At the strained cells' levels (r²SCAN, without spin-orbit coupling) level, Cs2PdC2 (P-3m1) (temperature: 600, bands: hse06, carriers: electrons, doping: 19) shows an electron DP constant of 1.8 eV. According to r²SCAN+rVV10, K₂Mg₃Te₄ (P1) (remark: without LO-TO splitting) has a highest-frequency Γ mode without LO–TO splitting of 310 cm^-1. According to r²SCAN, with HSE06's ε∞, YTiRuO₆ (P2₁/c) has a maximum zone-center phonon frequency with LO-TO splitting of 822 cm^-1 and a Δn(0) of 3.22. At the r2SCAN level, TiGeO₄ (P2/c) shows an average volume per atom of 9.7 Å³ per atom. According to r2SCAN, Li2ZnGa (P-43m) has an average volume per atom of 14.5 Å³ per atom. At the r2SCAN level, Pt₂GaSn (P6₃/mmc) shows a transport spin polarisation Pt (negative for minority spin) of 0.00 %, a minimum directional plasma frequency of 4.46 eV, a maximum plasma frequency over all directions of 6.41 eV, a bulk resistivity times mean free path, ρ0λ of 13.5 10⁻¹⁶ Ω m², a (ρλ)_min (best transport axis) of 11.5 10⁻¹⁶ Ω m² and a resistivity × electron MFP, worst axis of 20.8 10⁻¹⁶ Ω m². According to r2SCAN, Zr₆Al₂N (Fm-3m) has a calculated energy band gap of 0.00 eV. According to r2SCAN, Gd₃Mg₂AlSi₂O₁₂ (I4₁/acd) has a crystallographic density Dx of 5.82 g/cm3, a formation energy ΔEcp relative to the most competing phases of -11 meV per atom and a cohesion energy of 6.54 eV per atom. According to r2SCAN, Mg3B4O (R-3m) has a heat of formation of -0.83 eV per atom. According to r²SCAN+U, Fe2VF6 (P42/mnm) has a B0 of 107 GPa. At the r2SCAN level, Hg3In2 (I-43d) shows an average volume per atom of 27.8 Å³ per atom. At the r2SCAN level, Al₇O₃N₅ (R3m) shows a magnetic moment of 0.00 μ_B/atom. At the r2SCAN level, the (010) surface of Ru2Te3Se (P21) shows a surface energy per unit area of 0.89 J m⁻². At the r2SCAN level, Ga₃AlO₆ (R-3) shows a heat of formation of -2.36 eV per atom. According to r2SCAN, Ac₄AsS₃ (R-3m) has a heat of formation of -2.18 eV per atom. At the r²SCAN+rVV10 level, a (11-21) slab of RbCuSe (P-6m2) shows a surface energy per unit area of 0.43 J m⁻². Measurements on BaMg2Bi2 (P-3m1) find a volume of 33.63 Å³/atom (diffraction). According to r2SCAN, BaMg₂Bi₂ (P-3m1) has an average volume per atom of 34.2 Å³ per atom. At the r²SCAN+rVV10 level, Se3S (P3121) shows a B0 of 20 GPa. According to optB86b-vdW, Li₂BaIr (Cmcm) has a heat of formation of -0.04 eV per atom. At the r2SCAN level, wurtzite AlSb (P63mc) (temperature: 900, carriers: electrons, doping: 19) shows a POP share of the total electron scattering rate at 900 K (pure crystal) of 51 %, an electron POP scattering rate at 900 K (undoped crystal) of 38.3 per ps, an electron conductivity σn at 900 K (10¹⁹ electrons/cm³, AMSET) of 85 S/cm, an electron DP constant of 4.7 eV, an ε∞ used in AMSET of 10.0 and a static dielectric constant used in AMSET of 11.4. According to r²SCAN+rVV10, a (0001) slab of HfRhBi (P6₃mc) has a surface energy per unit area of 0.72 J m⁻². At the HSE06 level, Pb2FeTaO6 (I4mm) shows a calculated energy band gap of 2.97 eV. According to G₀W₀@r²SCAN, HgCdZn (Ama2) has a hot-electron lifetime at 2 eV (G0W0) of 18.5 fs, a G0W0 electron inelastic mean free path at 2 eV of 25.9 nm, a G0W0 electron inelastic mean free path at 5 eV of 4.1 nm, a G0W0 hole lifetime at 2 eV of 13.5 fs and a hole λ_inel (2 eV, G₀W₀) of 18.4 nm. At the Meep, on r²SCAN+D4 level, Li2LuCu2Te4 (C2/m) shows an ER of the wire-grid polarizer (WGP) at 248 nm of 42.3 dB and a wire-grid polarizer transmittance at 248 nm of 42 %.